formula	space group	case	functional	remark	result	expt.
Sb₂Te₂S	No. 166	-	phonons at Γ and the response to a field (r2SCAN+D4)	-	low-frequency dielectric constant used as input to AMSET 104.9; effective polar-optical-phonon (POP) energy 24 meV	-
Ag2CdSiSeS3	Pc	-	r2SCAN+rVV10	-	formation energy per atom -0.5 eV atom⁻¹	-
Ga₂AlAs₃	No. 119	-	DFT-r2SCAN	-	K0 74 GPa	-
HfTaC(101) surface	No. 62	-	DFT-r2SCAN	-	E_surf 2.5 J m-2	-
Nd₃Cu₃Sb₄	No. 220	-	HSEsol	-	volumetric mass density 8.25 g/cc; energy relative to competing phases -47 meV per atom	-
RbLaO₂	No. 166	-	DFT-r2SCAN	-	K0 71 GPa	-
CdSnGeAsP	No. 1	-	DFT-r2SCAN	-	formation energy per atom -0.1 eV atom⁻¹	-
tetragonal rutile tin dioxide	-	-	DFT-r2SCAN	or more	vertical energy gap from the conduction band edge to the next band up 5.00 eV	-
Ba3Nb4O12	Im-3m	-	DFT-HSE06	-	calculated electronic band gap 0.0 eV	-
Hf₃GaC₂	No. 194	-	DFT-r2SCAN	-	volumetric mass density 11.61 g/cc; energy relative to competing phases -8 meV per atom; cohesion energy 7.19 eV atom⁻¹; electronic DOS g(EF) 0.20 per eV per atom	-
strontium germanate (SrGeO₃)	No. 221	-	DFT-r2SCAN	-	atomic volume 11 Å³/atom	SrGeO3 (C2/c): volume 15.91 Å³/atom (293 K, diffraction)
U₃O₇F	No. 38	-	r2SCAN+U	-	K0 174 GPa	-
MgHgTe₂	No. 122	-	DFT-r2SCAN	-	atomic volume 35 Å³/atom	-
TlBa₂RuO₆	No. 12	-	Meep, on r2SCAN with the gap of HSE06	-	polarization extinction ratio (PER) of the wire grid at 193 nm 19.5 dB; wire grid polarizer transmission (193 nm) 30 %	-
double perovskite tricalcium tungstate	-	-	DFT-r2SCAN	-	formation energy per atom -3.1 eV atom⁻¹	formation enthalpy -2933 kJ/mol (298 K)
Ruddlesden-Popper barium orthostannate	-	-	r2SCAN, Reuss's bound at 300 K	-	BR (300 K, r2SCAN) 103.7 GPa	-
InNbS₂	No. 187	-	DFT-r2SCAN	-	volumetric mass density 5.41 g/cc; energy relative to competing phases -17 meV per atom; cohesion energy 4.73 eV atom⁻¹; electronic DOS g(EF) 0.38 per eV per atom	-
ScZr₄Te₈	No. 166	-	DFT-r2SCAN	-	atomic volume 30 Å³/atom	-
Zr4SiC3	P63/mmc	-	phonons alone in r2SCAN, at 300 K	-	electronic mean free path ℓ at T = 300 K from r²SCAN, with any spin–orbit coupling correction included 6.7 nm; phonon contribution to the electrical resistivity at 300 K at the r2SCAN level, with any spin-orbit coupling (SOC) correction included 29.62 uOhm cm	-
lanthanum nitride (LaN)	No. 160	-	DFT-r2SCAN	-	atomic volume 19 Å³/atom	LaN (Fm-3m): volume 18.30 Å³/atom (diffraction)
Lu₂WO₆	No. 13	-	DFT-r2SCAN	-	r2SCAN-BTE κl ∥ a at 300 K 4.86 W m-1 K-1; lattice contribution to the thermal conductivity along b at 300 K (Boltzmann transport, r2SCAN meta-GGA) 5.67 W m-1 K-1; lattice thermal conductivity κL in the c direction at 300 K from the phonon BTE with the r2SCAN functional 4.90 W m-1 K-1; phonon mean-free-path at a normalised accumulated thermal conductivity of 0.5 at 300 K (Peierls–Boltzmann equation, r²SCAN) 52.5 nm; κL (avg., isotopically pure, 300 K, r2SCAN-BTE) 5.08 W m-1 K-1; four-phonon scattering fraction for heat-carrying modes at 300 K from the Boltzmann transport equation with r2SCAN 4.5 %	-
Zr2Zn	I4/mmm	(105) surface	r2SCAN+rVV10	-	E_surf 2.0 J m-2	-
HoRh₃Si₇	No. 167	-	r2SCAN+rVV10	-	volumetric mass density 6.80 g/cc; energy relative to competing phases -6 meV per atom; electronic DOS g(EF) 0.12 per eV per atom	-
CoAuO₂(112̄0) surface	No. 194	no spin	DFT-r2SCAN	-	E_surf 1.7 J m-2	-